Computed values

* triclinic C8H16N2O8S2 (space group No. 2), at 3 gigapascals: HSE06+D3 lattice constant a 5.124 Å, lattice constant b 6.214 Å, lattice constant c 9.942 Å, density 1.881 g/cm³, mean distance to the nearest neighbour 1.140 Å, shortest distance from H to its first shell of neighbours 1.023 Å [experiment: C8H16N2O8S2 (P-1): a = 5.275, b = 6.651, c = 10.44 Å (single crystal, 295 K, single-crystal X-ray diffraction, on the paper's own axes)]